DFT results

MgCoZn (Imma) by PBEsol+DMFT at 600 K with a fixed double counting, paramagnetic → energy gap from paramagnetic DMFT 0.0 eV, effective mass enhancement from dynamical mean-field theory 2.1, γ_DMFT per f.u. 29.9 mJ/(mol K²), largest DMFT instantaneous on-site magnetic moment (z component) 1.42 Bohr magnetons, maximum persistent local moment μ_loc (one Cartesian component, paramagnetic DMFT) 0.6 Bohr magnetons
L21 Co2ZrAl, double counting: fixed, kelvin: 600 by PBEsol+DMFT at 600 K with a fixed double counting, paramagnetic → energy gap from paramagnetic DMFT 0.0 eV, effective mass enhancement from dynamical mean-field theory 1.8, γ_DMFT per f.u. 24.8 mJ/(mol K²), maximum persistent local moment μ_loc (one Cartesian component, paramagnetic DMFT) 0.4 Bohr magnetons, largest DMFT instantaneous on-site magnetic moment (z component) 1.45 Bohr magnetons
Na3NiSbO5 (C2/m), double counting: following, kelvin: 600 by PBEsol+DMFT at 600 K, paramagnetic → energy gap from paramagnetic DMFT 3.3 eV, maximum persistent local moment μ_loc (one Cartesian component, paramagnetic DMFT) 1.9 Bohr magnetons, largest DMFT instantaneous on-site magnetic moment (z component) 1.92 Bohr magnetons
LiV3S6 (P-1), double counting: fixed, kelvin: 600 by PBEsol+DMFT at 600 K with a fixed double counting, paramagnetic → energy gap from paramagnetic DMFT 0.0 eV, effective mass enhancement from dynamical mean-field theory 1.8, γ_DMFT per f.u. 47.2 mJ/(mol K²), maximum persistent local moment μ_loc (one Cartesian component, paramagnetic DMFT) 0.8 Bohr magnetons, largest DMFT instantaneous on-site magnetic moment (z component) 1.95 Bohr magnetons
Sr3CrN3 (P63/m), double counting: fixed, kelvin: 600 by PBEsol+DMFT at 600 K with a fixed double counting, paramagnetic → energy gap from paramagnetic DMFT 0.0 eV, effective mass enhancement from dynamical mean-field theory 1.1, γ_DMFT per f.u. 5.5 mJ/(mol K²), maximum persistent local moment μ_loc (one Cartesian component, paramagnetic DMFT) 0.1 Bohr magnetons, largest DMFT instantaneous on-site magnetic moment (z component) 1.67 Bohr magnetons
LuCo4B (P6/mmm), double counting: fixed, kelvin: 600 by PBEsol+DMFT at 600 K with a fixed double counting, paramagnetic → energy gap from paramagnetic DMFT 0.0 eV, effective mass enhancement from dynamical mean-field theory 2.0, γ_DMFT per f.u. 51.7 mJ/(mol K²), maximum persistent local moment μ_loc (one Cartesian component, paramagnetic DMFT) 0.9 Bohr magnetons, largest DMFT instantaneous on-site magnetic moment (z component) 1.63 Bohr magnetons
NaMnF4 (C2/m), double counting: following, kelvin: 600 by PBEsol+DMFT at 600 K, paramagnetic → energy gap from paramagnetic DMFT 3.5 eV, maximum persistent local moment μ_loc (one Cartesian component, paramagnetic DMFT) 3.9 Bohr magnetons, largest DMFT instantaneous on-site magnetic moment (z component) 3.98 Bohr magnetons
NiAs-type NiPo by PBEsol+DMFT at 600 K with a fixed double counting, paramagnetic → energy gap from paramagnetic DMFT 0.0 eV, effective mass enhancement from dynamical mean-field theory 1.3, γ_DMFT per f.u. 3.6 mJ/(mol K²), largest DMFT instantaneous on-site magnetic moment (z component) 0.95 Bohr magnetons, maximum persistent local moment μ_loc (one Cartesian component, paramagnetic DMFT) 0.1 Bohr magnetons
Li5V3O8 (R-3m), double counting: following, kelvin: 600 by PBEsol+DMFT at 600 K, paramagnetic → energy gap from paramagnetic DMFT 0.0 eV, maximum persistent local moment μ_loc (one Cartesian component, paramagnetic DMFT) 0.9 Bohr magnetons, largest DMFT instantaneous on-site magnetic moment (z component) 1.69 Bohr magnetons
ThCr2Si2-type TlCo2S2 (I4/mmm), double counting: fixed, kelvin: 600 by PBEsol+DMFT at 600 K with a fixed double counting, paramagnetic → energy gap from paramagnetic DMFT 0.0 eV, effective mass enhancement from dynamical mean-field theory 2.6, γ_DMFT per f.u. 66.3 mJ/(mol K²), maximum persistent local moment μ_loc (one Cartesian component, paramagnetic DMFT) 1.1 Bohr magnetons, largest DMFT instantaneous on-site magnetic moment (z component) 1.76 Bohr magnetons
Co6H (C2/m), double counting: fixed, kelvin: 600 by PBEsol+DMFT at 600 K with a fixed double counting, paramagnetic → energy gap from paramagnetic DMFT 0.0 eV, effective mass enhancement from dynamical mean-field theory 2.1, γ_DMFT per f.u. 85.1 mJ/(mol K²), maximum persistent local moment μ_loc (one Cartesian component, paramagnetic DMFT) 0.8 Bohr magnetons, largest DMFT instantaneous on-site magnetic moment (z component) 1.62 Bohr magnetons
CsFeO2 (I-42d), double counting: following, kelvin: 600 by PBEsol+DMFT at 600 K, paramagnetic → energy gap from paramagnetic DMFT 3.7 eV, maximum persistent local moment μ_loc (one Cartesian component, paramagnetic DMFT) 4.6 Bohr magnetons, largest DMFT instantaneous on-site magnetic moment (z component) 4.67 Bohr magnetons
α-TiBr3, double counting: following, kelvin: 600 by PBEsol+DMFT at 600 K, paramagnetic → energy gap from paramagnetic DMFT 0.3 eV, maximum persistent local moment μ_loc (one Cartesian component, paramagnetic DMFT) 1.0 Bohr magnetons, largest DMFT instantaneous on-site magnetic moment (z component) 1.46 Bohr magnetons
Co3Ni (P63/mmc), double counting: fixed, kelvin: 1200 by PBEsol+DMFT at 1200 K with a fixed double counting, paramagnetic → energy gap from paramagnetic DMFT 0.0 eV, effective mass enhancement from dynamical mean-field theory 2.0, γ_DMFT per f.u. 76.6 mJ/(mol K²), maximum persistent local moment μ_loc (one Cartesian component, paramagnetic DMFT) 1.0 Bohr magnetons, largest DMFT instantaneous on-site magnetic moment (z component) 1.64 Bohr magnetons
KMn2P2 (I4/mmm), double counting: fixed, kelvin: 600 by PBEsol+DMFT at 600 K with a fixed double counting, paramagnetic → energy gap from paramagnetic DMFT 0.0 eV, maximum persistent local moment μ_loc (one Cartesian component, paramagnetic DMFT) 2.9 Bohr magnetons, largest DMFT instantaneous on-site magnetic moment (z component) 3.23 Bohr magnetons
Li2FeO3 (Cc), double counting: following, kelvin: 600 by PBEsol+DMFT at 600 K, paramagnetic → energy gap from paramagnetic DMFT 0.9 eV, largest DMFT instantaneous on-site magnetic moment (z component) 3.92 Bohr magnetons
Mn8Al9Si7 (P4mm) by PBEsol+DMFT at 600 K with a fixed double counting, paramagnetic → energy gap from paramagnetic DMFT 0.0 eV, effective mass enhancement from dynamical mean-field theory 2.0, γ_DMFT per f.u. 30.5 mJ/(mol K²), largest DMFT instantaneous on-site magnetic moment (z component) 2.07 Bohr magnetons, maximum persistent local moment μ_loc (one Cartesian component, paramagnetic DMFT) 1.0 Bohr magnetons
Ni2TeI (P4mm), double counting: fixed, kelvin: 600 by PBEsol+DMFT at 600 K with a fixed double counting, paramagnetic → energy gap from paramagnetic DMFT 0.0 eV, effective mass enhancement from dynamical mean-field theory 2.0, γ_DMFT per f.u. 29.8 mJ/(mol K²), maximum persistent local moment μ_loc (one Cartesian component, paramagnetic DMFT) 0.3 Bohr magnetons, largest DMFT instantaneous on-site magnetic moment (z component) 1.02 Bohr magnetons
NiCo2S4 (Fd-3m) by PBEsol+DMFT at 600 K with a fixed double counting, paramagnetic → energy gap from paramagnetic DMFT 0.0 eV, effective mass enhancement from dynamical mean-field theory 1.3, γ_DMFT per f.u. 10.1 mJ/(mol K²), largest DMFT instantaneous on-site magnetic moment (z component) 1.35 Bohr magnetons, maximum persistent local moment μ_loc (one Cartesian component, paramagnetic DMFT) 0.1 Bohr magnetons; vs observed: band gap 0 eV (spinel, metallic, no gap)
Rb2FeO3 (C2/c), double counting: following, kelvin: 600 by PBEsol+DMFT at 600 K, paramagnetic → energy gap from paramagnetic DMFT 0.9 eV, maximum persistent local moment μ_loc (one Cartesian component, paramagnetic DMFT) 3.8 Bohr magnetons, largest DMFT instantaneous on-site magnetic moment (z component) 3.89 Bohr magnetons
Co4NiPt (P-6), double counting: fixed, kelvin: 600 by PBEsol+DMFT at 600 K with a fixed double counting, paramagnetic → energy gap from paramagnetic DMFT 0.0 eV, effective mass enhancement from dynamical mean-field theory 2.3, γ_DMFT per f.u. 112.3 mJ/(mol K²), maximum persistent local moment μ_loc (one Cartesian component, paramagnetic DMFT) 1.0 Bohr magnetons, largest DMFT instantaneous on-site magnetic moment (z component) 1.68 Bohr magnetons
Ti4CrGa3 (I4/mcm), double counting: fixed, kelvin: 600 by PBEsol+DMFT at 600 K with a fixed double counting, paramagnetic → energy gap from paramagnetic DMFT 0.0 eV, effective mass enhancement from dynamical mean-field theory 1.4, γ_DMFT per f.u. 34.1 mJ/(mol K²), maximum persistent local moment μ_loc (one Cartesian component, paramagnetic DMFT) 0.9 Bohr magnetons, largest DMFT instantaneous on-site magnetic moment (z component) 2.36 Bohr magnetons
pyrochlore Lu2V2O7, double counting: following, kelvin: 600 by PBEsol+DMFT at 600 K, paramagnetic → energy gap from paramagnetic DMFT 0.7 eV, maximum persistent local moment μ_loc (one Cartesian component, paramagnetic DMFT) 1.0 Bohr magnetons, largest DMFT instantaneous on-site magnetic moment (z component) 1.52 Bohr magnetons
NiAs-type CoSb (P63/mmc), double counting: fixed, kelvin: 600 by PBEsol+DMFT at 600 K with a fixed double counting, paramagnetic → energy gap from paramagnetic DMFT 0.0 eV, effective mass enhancement from dynamical mean-field theory 1.4, γ_DMFT per f.u. 4.3 mJ/(mol K²), maximum persistent local moment μ_loc (one Cartesian component, paramagnetic DMFT) 0.2 Bohr magnetons, largest DMFT instantaneous on-site magnetic moment (z component) 1.38 Bohr magnetons
YCo3Ni2 (P6/mmm), j: 1.1, double counting: fixed, kelvin: 600 by PBEsol+DMFT at 600 K with J = 1.1 eV and a fixed double counting, paramagnetic → energy gap from paramagnetic DMFT 0.0 eV, effective mass enhancement from dynamical mean-field theory 2.4, γ_DMFT per f.u. 98.0 mJ/(mol K²), maximum persistent local moment μ_loc (one Cartesian component, paramagnetic DMFT) 0.9 Bohr magnetons, largest DMFT instantaneous on-site magnetic moment (z component) 1.68 Bohr magnetons
MnBr2 (P-3m1), double counting: following, kelvin: 600 by PBEsol+DMFT at 600 K, paramagnetic → energy gap from paramagnetic DMFT 4.4 eV, maximum persistent local moment μ_loc (one Cartesian component, paramagnetic DMFT) 4.9 Bohr magnetons, largest DMFT instantaneous on-site magnetic moment (z component) 4.87 Bohr magnetons; vs observed: MnBr2 (P-3m1): band gap 4.4 eV (film, 1 layer, 1.7 K, scanning tunnelling spectroscopy)
Mn2Ir4ZnGa (R-3m), double counting: fixed, kelvin: 600 by PBEsol+DMFT at 600 K with a fixed double counting, paramagnetic → energy gap from paramagnetic DMFT 0.0 eV, maximum persistent local moment μ_loc (one Cartesian component, paramagnetic DMFT) 3.5 Bohr magnetons, largest DMFT instantaneous on-site magnetic moment (z component) 3.68 Bohr magnetons
CaMn4Au3O12 (Im-3), double counting: following, kelvin: 600 by PBEsol+DMFT at 600 K, paramagnetic → energy gap from paramagnetic DMFT 0.0 eV, maximum persistent local moment μ_loc (one Cartesian component, paramagnetic DMFT) 3.7 Bohr magnetons, largest DMFT instantaneous on-site magnetic moment (z component) 3.82 Bohr magnetons
VCoNi5 (Cm), double counting: fixed, kelvin: 600 by PBEsol+DMFT at 600 K with a fixed double counting, paramagnetic → energy gap from paramagnetic DMFT 0.0 eV, effective mass enhancement from dynamical mean-field theory 1.8, γ_DMFT per f.u. 34.0 mJ/(mol K²), maximum persistent local moment μ_loc (one Cartesian component, paramagnetic DMFT) 0.8 Bohr magnetons, largest DMFT instantaneous on-site magnetic moment (z component) 1.90 Bohr magnetons
Mg2CoO3 (Immm), u: 7.9, double counting: following, kelvin: 600 by PBEsol+DMFT at 600 K with U = 7.9 eV, paramagnetic → energy gap from paramagnetic DMFT 4.7 eV, maximum persistent local moment μ_loc (one Cartesian component, paramagnetic DMFT) 2.9 Bohr magnetons, largest DMFT instantaneous on-site magnetic moment (z component) 2.89 Bohr magnetons
inverse spinel CoFe2O4 (Imma), double counting: following, kelvin: 600 by PBEsol+DMFT at 600 K, paramagnetic → energy gap from paramagnetic DMFT 4.0 eV, maximum persistent local moment μ_loc (one Cartesian component, paramagnetic DMFT) 4.7 Bohr magnetons, largest DMFT instantaneous on-site magnetic moment (z component) 4.76 Bohr magnetons
LuMnAl (P4122), double counting: fixed, kelvin: 600 by PBEsol+DMFT at 600 K with a fixed double counting, paramagnetic → energy gap from paramagnetic DMFT 0.0 eV, maximum persistent local moment μ_loc (one Cartesian component, paramagnetic DMFT) 2.6 Bohr magnetons, largest DMFT instantaneous on-site magnetic moment (z component) 3.08 Bohr magnetons